Computed values

We ran r2SCAN+D3(BJ) on P₄Se₂S₃ (space group No. 15) (remark: doubtful) and found that its extinction coefficient at 589 nm is 0.798.

When Ti4Ge2SnPb (space group P2/m) is calculated with MACE-MPA-0 (machine-learned potential) (remark: without LO-TO splitting), the highest optical phonon frequency at Γ is 261 cm-1.

We ran BEEF-vdW on Ir5NiGe4 (space group Pm) and found that its density of electronic states g(E) within roughly 0.2 eV on either side of the Fermi level is 0.742 states/eV per atom.

When the La-Pd-In-Ga compound LaPdInGa₂ (space group No. 44) is calculated with r2SCAN, the average volume per atom is 21.7 A^3/atom.

When CrB-type ScSi (space group Cmcm) (+1% biaxial strain in the (100) plane) is calculated with r2SCAN, the lattice constant a is 3.975 Å, the length of lattice vector b is 10.00 Å, the unit cell dimension c is 3.698 Å, the density is 3.300 g/cm^3, the average distance from each atom to its closest neighbor is 2.613 Å and the shortest Sc–X distance (X in the first shell) is 2.779 Å. As measured, ScSi (Cmcm) has a = 3.988, b = 9.882, c = 3.659 Å (powder, experimental cell quoted from ICSD 42946, on the paper's own axes). As measured, unstrained ScSi (CrB type, Cmcm) has a density of 3.36 g/cm³.

We ran PET-MAD-S 1.6+D3(BJ) (machine-learned potential) on the cesium magnesium cadmium arsenide CsMg₂Cd₂As₃ (space group No. 115) and found that its modulus of rigidity (Hill average) is 22.00 GPa, its Hill-averaged Young's modulus is 53.82 GPa, its elastic modulus C11 is 81.51 GPa, its elastic modulus C12 is 14.84 GPa, its elastic modulus C13 is 15.39 GPa and its elastic modulus C33 is 46.76 GPa.

We ran AM05 on the Mn-Rh-In compound MnRh₂In (space group No. 123) (+1% (001) biaxial strain) and found that its density of electronic states g(E) within roughly 0.2 eV on either side of the Fermi level is 0.736 states/eV per atom, its ⟨vF⟩ is 2.370 10⁵ m/s, its spin polarisation near the Fermi level is 66.34 % and its largest on-site spin moment is 3.652 Bohr magnetons.

When Pb₄CdSe₃Te₂ (space group No. 8) is calculated with LDA, the harmonic mean of the directional hole effective masses is 0.174 m_e.

We ran PBEsol+DMFT on the Ti-Mn-Pd-Cd compound TiMnPdCd (space group No. 47) (+1.5% (010) biaxial strain) and found that its calculated band gap is 0.00 eV.

When the La-Ir-Ga compound LaIr₂Ga₂ (space group No. 139) is calculated with HSE06, the calculated band gap is 0.00 eV.

We ran r2SCAN+rVV10 on the scandium indium nitride Sc₅In₂N₇ (space group No. 12) (C2/m configuration, 48% heteroatomic pairs) (remark: doubtful: it includes the strain energy of another functional's geometry) and found that its enthalpy of formation is -1.62 eV atom⁻¹.

When CoCu (space group C2) is calculated with WC, the average volume per atom is 10.9 A^3/atom.

When the Rh-Sn compound RhSn₄ (space group No. 152) is calculated with MACE-MPA-0 (machine-learned potential), the average volume per atom is 23.5 A^3/atom.

We ran N12-SX on SrPb2Te3 (space group P-3m1) and found that its calculated band gap is 1.76 eV.

When FePd7 (space group Fm-3m) (+0.75% biaxial strain in the (110) plane) is calculated with SevenNet-0 (machine-learned potential), the elastic strain energy is 1.243 meV atom⁻¹ and the average in-plane stress (tensile positive) is 1.746 GPa.

When the lanthanum platinum palladium boride La₂Pt₂Pd₄B (space group No. 139) (-1% (001) biaxial strain) is calculated with PET-MAD-S 1.6 (machine-learned potential), the elastic strain energy is 1.962 meV atom⁻¹ and the average in-plane stress (tensile positive) is -1.822 GPa.